DFT results

We ran DFT (r2SCAN) on tetragonal Rb2LiScF6 in P4/mmm and found that its theoretical density is 3.81 g/cm3, its signed distance to the hull of all other phases (positive above) is 51 meV per atom and its E_coh per atom is 4.79 eV/atom.
We ran DFT-PBE on PdBi2 in I4/mmm (compare: structure) and found that its electronic band gap at the PBE level is 0.00 eV. When PdBi2 (I4/mmm) is measured, the band gap is 0 eV (a metal, no gap).
When Ba3NbAs3Se in Pnma is calculated with hybrid DFT (HSE06), the theoretical E_gap is 1.5 eV.
When orthorhombic Ga2IBr in Amm2 is calculated with r²SCAN+rVV10, the net magnetization is 0.0 μ_B/atom.
We ran r²SCAN+D3 on orthorhombic Sb2OF4 in Imm2 and found that its net magnetization is 0.0 μ_B/atom.
When orthorhombic CsInO2 in Pna2_1 is calculated with DFT (r2SCAN), the theoretical density is 5.42 g/cm3, the signed distance to the hull of all other phases (positive above) is 9 meV per atom and the E_coh per atom is 3.86 eV/atom.
We ran DFT (r2SCAN) on orthorhombic La3Au in Cmcm and found that its theoretical density is 7.92 g/cm3, its signed distance to the hull of all other phases (positive above) is 13 meV per atom, its E_coh per atom is 4.26 eV/atom and its N(EF) is 1.06 per eV per atom.
When tetragonal Pt5SnP in P4/mmm is calculated with linear response in PBEsol, the λep is 0.46.
When tetragonal SrAgO2 in P4/mmm is calculated with r²SCAN+rVV10, the theoretical density is 6.47 g/cm3, the signed distance to the hull of all other phases (positive above) is -8 meV per atom, the E_coh per atom is 4.42 eV/atom and the N(EF) is 0.15 per eV per atom.
When HfReBeB in Amm2 is calculated with DFT (r2SCAN), the minimum over directions of the r2SCAN phonon-limited resistivity ρ at 300 K is 22.11 μΩ·cm, the resistivity anisotropy ρ_max/ρ_min (r2SCAN) is 2.39, the phonon contribution to the resistivity at 77 K (Ziman formula, r2SCAN meta-GGA) is 3.44 μΩ·cm, the temperature coefficient of the phonon-limited resistivity at 300 K is 0.42 % per K, the Drude momentum relaxation time at T = 300 K calculated with r²SCAN is 38.6 fs and the plasma energy ħω_p (r2SCAN) is 2.12 eV.
We ran PET-OMAD, anharmonic (SCPH), static frequency at 300 K (on a structure that the potential relaxed and DFT didn't) on CsCuBr2 in I-4m2 (temperature: 300) and found that its static-limit frequency of the softest q = 0 optical phonon at 300 K from SCPH with a machine-learned force field is 56 cm⁻¹.
We ran DFT (r2SCAN) on tetragonal LaIrSi2P in I4mm and found that its logarithmic average phonon frequency ω_log in r2SCAN is 19.2 meV, its London magnetic penetration depth of the defect-free crystal from r2SCAN is 60 nm, its intrinsic coherence length ξ0 from r²SCAN is 308 nm, its relative width of the superconducting gap distribution on the Fermi surface (r2SCAN functional) is 34 % and its electron–phonon coupling constant times mean square phonon energy in r2SCAN is 331 meV².
When alpha-molybdenum digermanide (element: Ge) is calculated with a learned potential, harmonic, on a structure that the potential relaxed and DFT didn't, the frequency of the softest zone-centre optic mode with a machine-learning interatomic potential (negative when imaginary) is 114 cm⁻¹, the ML-potential frequency of the top Gamma-point phonon excluding the LO shift is 303 cm⁻¹, the minimum phonon frequency over cell-doubling q-points with a machine-learned interatomic potential (negative values denote imaginary frequencies) is 71 cm⁻¹, the frequency of the most unstable phonon mode with a machine-learned interatomic potential (negative, or 0 if all modes are stable) is 0 cm⁻¹, the upper limit of the phonon spectrum predicted by an ML potential is 325 cm⁻¹ and the first moment of the normalised phonon DOS from a machine-learned potential is 205 cm⁻¹.
We ran r²SCAN+rVV10, from the optical spectrum on orthorhombic ZrGa2 in Cmmm and found that its conduction-electron plasma energy is 4.24 eV.
We ran HSE06, on the structure from PBEsol on rhombohedral CaTiO3 (calcium titanium oxide) in R-3 and found that its ion-clamped dielectric constant from the HSE06 hybrid functional is 4.08. In experiments on CaTiO3 (Pnma), the electronic permittivity is 6 (square of refractive index).
When CdSc2Se4 in Fd-3m is calculated with DFT (r2SCAN), the ΔEf is -1.6 eV/atom.
When orthorhombic Nb3B3C in Cmcm is calculated with PBEsol, Reuss's bound at 300 K, the bulk modulus in the Reuss approximation at 300 K calculated with the PBEsol functional is 282.9 GPa.
When SrRhSn2 in Cmcm is calculated with DFT (r2SCAN), the ΔEf is -0.7 eV/atom.
We ran G0W0 from r²SCAN (with r²SCAN's spin-orbit coupling added) on rhombohedral Bi2Ti3As2O12 in R3 and found that its theoretical lowest direct G₀W₀ quasiparticle gap including SOC is 3.93 eV and its theoretical minimum direct gap minus fundamental gap from G0W0 with spin-orbit coupling is 0.14 eV.
We ran DFT (r2SCAN) on brannerite-type cadmium metavanadate and found that its volume is 12 Å³ per atom. Measurements on it find a volume of 12.01 Å³/atom (diffraction).
When orthorhombic Ca2GeO4 (calcium orthogermanate) in Pnma is calculated with hybrid DFT (HSE06), the theoretical E_gap is 5.5 eV.
We ran r²SCAN+rVV10 on monoclinic Li4Zn7Sn3P10 in C2 and found that its ΔEf is -0.4 eV/atom.
When orthorhombic HfPdSi in Pnma is calculated with DFT (r2SCAN), the ⟨σ_abs⟩/V over the 400–700 nm band for a small sphere in H₂O is 13.1 μm² per μm³.
When SrTl3 in P63/mmc is calculated with isotropic Eliashberg theory in PBEsol, the Tc (isotropic Migdal–Eliashberg) is 2.8 K.